Benchmark for CaIr2P2 (P3121)

Volume. In the lab it is 17.74 Å³/atom (diffraction). Calculations give 17.82 Å³/atom with DFT (r2SCAN) and 18.16 Å³/atom with DFT-PBE.